Calculated properties

## Ti$_2$TaMoSi$_4$ (Pmm2), neutral Mo vacancy (VMo), 32-atom cell, chemical potentials of the pure elements
HSE06 results
remark: doubtful: it includes the strain energy of another functional's geometry
formation energy: 2.23 eV

## BaMg6Ag3Au (P-6m2)
r2SCAN results
volume: 22.4 Å³/atom

## Y$_2$Al$_3$Si$_2$ (C2/m)
r²SCAN+D3(BJ) results
volume: 18.7 Å³/atom
observed: volume = 19.11 Å³/atom (293 K, diffraction)

## ordered In$_{0.25}$Ga$_{0.75}$Se (Pmm2), P replacing Se (PSe) (site 2 of 4), site fraction 1/16
r²SCAN+rVV10 results
remark: doubtful: the moment doesn't fit the electron count, so bands are partly filled on this k-mesh
net spin moment of the cell: 0.562 μB
largest spin moment on one atom: 0.175 μB

## scheelite-type BaWO$_4$
PBEsol results
elastic constant C44: 26.74 GPa
Poisson's ratio (Hill average): 0.325
longitudinal speed of sound in a polycrystal: 3.863 km/s
transverse speed of sound in a polycrystal: 1.969 km/s
elastic Debye temperature: 258.2 K

## Ag$_3$Zn$_3$Al (P6$_3$/m), neutral Zn-on-Al antisite defect (ZnAl), 28-atom cell, chemical potentials of the pure elements
r2SCAN results
formation energy: 0.01 eV

## MgCd$_3$Zn$_2$S$_6$ (P31m)
PBEsol results
hole mass (harmonic mean over directions): 0.446 m_e
shear modulus (Hill average): 21.09 GPa
Young's modulus (Hill average): 57.06 GPa
elastic constant C11: 91.78 GPa
elastic constant C12: 52.11 GPa

## ordered Sn$_{0.25}$Ge$_{0.75}$ (Cm), Bi replacing Ge (BiGe) (site 10 of 12), site fraction 1/36
HSE06 results
remark: doubtful: it includes the strain energy of another functional's geometry
substitution energy: 0.87 eV